{"formula": "HfZr2Se3Te3", "sg": "No. 8", "xc": "r2SCAN+D3(BJ)", "formation energy from the elements [eV per atom]": -1.3}
{"formula": "MgAl2Se2Te2", "sg": "No. 5", "xc": "HSE06 hybrid DFT", "density [g/cm3]": 4.009, "average nearest-neighbor distance [Å]": 2.495, "a-axis lattice constant [Å]": 8.367, "length of lattice vector b [Å]": 11.19, "lattice parameter c [Å]": 5.951, "conventional-cell β [°]": 133.1}
{"formula": "Ir8Cu", "sg": "I4/mmm", "case": "(100) surface, 4.0 Å film", "xc": "r2SCAN meta-GGA", "work function [eV]": 4.9}
{"formula": "ordered In0.8Ga0.2As", "sg": "No. 82", "case": "neutral As vacancy (next to 4 In), 40-atom host supercell, chemical potentials taken from the elemental phases", "xc": "MS-B86bl", "remark": "doubtful: it includes the strain energy of another functional's geometry", "defect formation enthalpy ΔHf [eV]": 2.4}
{"formula": "Ag2Cu3Al8", "sg": "No. 65", "case": "(1 1 0) face, film thickness 6.8 Å", "xc": "HSEsol", "remark": "doubtful: it includes the strain energy of another functional's geometry", "E_surf [J/m^2]": 1.2}
{"formula": "Hf3ZrRe8", "sg": "P3m1", "xc": "PET-MAD-S 1.6 (machine-learned potential)", "transverse acoustic velocity vT in polycrystalline form [km/s]": 1.724, "Debye temperature derived from elastic moduli [K]": 224.4}
{"formula": "UAsSb", "sg": "No. 129", "case": "Si-on-As substitution, 1 in every 8 substituted", "xc": "DFT (PBEsol)", "electronic DOS in a window of about ±0.4 eV centered on the Fermi energy [states/eV per atom]": 1.943, "degree of spin polarisation around EF [%]": 3.43, "net μ_spin per cell [μ_B]": 0.734, "maximum spin magnetic moment on a single atom [μ_B]": 1.612}
{"formula": "Ta3Ru4Al", "sg": "R-3m", "case": "(11-20) surface, 6.6 Å film", "xc": "HSE06 hybrid DFT", "computed bandgap [eV]": 0.0}
{"formula": "RuPtRh4Co2Al8", "sg": "No. 10", "xc": "SG4", "average volume per atom [A^3/atom]": 13}
{"formula": "ordered GaSe0.375S0.625", "sg": "No. 1", "case": "Cl-on-Se substitution (site 1 of 3), 1 in every 6 substituted", "xc": "RS-DDH", "remark": "doubtful", "computed HOMO-LUMO energy gap ΔEHL [eV]": 0.000, "net μ_spin per cell [μ_B]": 0.500, "maximum spin magnetic moment on a single atom [μ_B]": 0.064}
{"formula": "MgZnAl", "sg": "No. 157", "xc": "r2SCAN meta-GGA", "electronic DOS in a window of about ±0.4 eV centered on the Fermi energy [states/eV per atom]": 0.310}
{"formula": "Ca3In3Sn2", "sg": "No. 63", "case": "(1 1 0) face, film thickness 8.7 Å", "xc": "DFT (PBEsol)", "E_surf [J/m^2]": 0.8}
{"formula": "Sr2GdO4", "sg": "No. 55", "xc": "DFT (PBEsol)", "magnetic moment [μB per atom]": 0.9}
{"formula": "Ca3Ni6Cu2Al", "sg": "No. 12", "case": "neutral Cu vacancy, supercell of 36 atoms", "xc": "r2SCAN meta-GGA", "electronic DOS in a window of about ±0.4 eV centered on the Fermi energy [states/eV per atom]": 0.617}
{"formula": "Ni5As2", "sg": "No. 72", "expt.": "Ni5As2 (P63cm): volume = 12.02 Å³/atom (diffraction)", "xc": "SevenNet-0 (machine-learned potential)", "average volume per atom [A^3/atom]": 12}
{"formula": "WCoGe", "sg": "No. 189", "case": "(10-10) face, film thickness 5.2 Å", "xc": "HSE12s", "remark": "doubtful", "work function [eV]": 4.5}
{"formula": "perovskite InCrO3", "case": "(1 0 0) face, film thickness 5.4 Å", "xc": "HISS", "remark": "not the ground state", "magnetic moment [μB per atom]": 0.6}
{"formula": "HfZr2Ti2N5", "sg": "No. 71", "xc": "SCAN+rVV10", "electronic DOS in a window of about ±0.2 eV centered on the Fermi energy [states/eV per atom]": 0.397}
{"formula": "Ta2Mo", "sg": "No. 164", "case": "(10-10) face, film thickness 11.9 Å", "xc": "r2SCAN+SOC", "remark": "doubtful: it includes the strain energy of another functional's geometry", "E_surf [J/m^2]": 3.0}
{"formula": "SnBGe10", "sg": "P1", "case": "far pair", "xc": "HSE06 hybrid DFT", "computed largest energy gap near the Fermi level [eV]": 0.518, "computed HOMO-LUMO energy gap ΔEHL [eV]": 0.000}
{"formula": "TaMoReS6", "sg": "No. 8", "xc": "PBEsol+DMFT", "largest screened d-shell local moment in the paramagnetic phase [μ_B]": 0.048, "largest unscreened (instantaneous) d-shell local moment [μ_B]": 1.710}
{"formula": "Sr2Rh3PtGa4", "sg": "P-4m2", "xc": "r2SCAN meta-GGA", "a-axis lattice constant [Å]": 4.304, "lattice parameter c [Å]": 10.29}
{"formula": "KV2Br2Cl4", "sg": "No. 5", "xc": "DFT-LDA", "remark": "doubtful: it includes the strain energy of another functional's geometry", "E_mix (ref. KV2Cl6 and KV2Br6, both P-31m) [meV per atom]": 0.035}
{"formula": "V4Pd5", "sg": "No. 139", "case": "(0 0 1) face, film thickness 7.4 Å", "xc": "r2SCAN meta-GGA", "average nearest-neighbor distance [Å]": 2.503, "slab thickness between the outermost nuclei [Å]": 5.665, "minimum interatomic distance [Å]": 2.348}
{"formula": "RbScTe2", "sg": "No. 166", "case": "(11-20) face, film thickness 10.6 Å", "xc": "HISS", "valence band maximum below the vacuum level [eV]": 4.7}
{"formula": "ordered Nb2Se1.5S1.5", "sg": "No. 6", "xc": "HSE06 hybrid DFT", "formation energy from the elements [eV per atom]": -1.1}
{"formula": "Lu5Sc3C6", "sg": "P1", "xc": "HSE06 hybrid DFT", "density [g/cm3]": 8.563, "average nearest-neighbor distance [Å]": 2.280, "a-axis lattice constant [Å]": 6.446, "length of lattice vector b [Å]": 6.488, "lattice parameter c [Å]": 6.498, "mean nearest-neighbour (NN) distance of scandium for a coordination number of 3 [Å]": 2.262}
{"formula": "bridgmanite (magnesium metasilicate)", "case": "In-on-Mg substitution, 1 in every 8 substituted", "expt.": "undoped MgSiO3 (enstatite, Pbca): band gap = 8.8 eV (300 K, normal-incidence specular reflectance)", "xc": "HISS", "computed largest energy gap near the Fermi level [eV]": 5.725, "computed HOMO-LUMO energy gap ΔEHL [eV]": 1.624, "net μ_spin per cell [μ_B]": 1, "maximum spin magnetic moment on a single atom [μ_B]": 0.299}
{"formula": "YNi4Sb2", "sg": "P42/mnm", "case": "(100) surface, 7.4 Å film", "xc": "r2SCAN meta-GGA", "electronic DOS in a window of about ±0.2 eV centered on the Fermi energy [states/eV per atom]": 1.205}
{"formula": "Ag2Te2O7", "sg": "No. 74", "case": "vanadium-on-Te substitution (site 2 of 2), 1 in every 8 substituted", "xc": "r2SCAN meta-GGA", "a-axis lattice constant [Å]": 7.221, "length of lattice vector b [Å]": 10.12, "lattice parameter c [Å]": 7.549, "doped-site bond distance d_avg, averaged over the 6 nearest neighbours [Å]": 1.876, "relative change in volume per atom [%]": -2.461}
{"formula": "PdAuO2", "sg": "P63/mmc", "xc": "v2-sregTM", "electronic DOS in a window of about ±0.4 eV centered on the Fermi energy [states/eV per atom]": 0.577}
{"formula": "Ti6Ir7Al16", "sg": "No. 225", "case": "Zn-on-Al substitution (13-fold site), 1 in every 16 substituted", "xc": "DFT (PBEsol)", "remark": "doubtful", "electronic DOS in a window of about ±0.4 eV centered on the Fermi energy [states/eV per atom]": 0.600}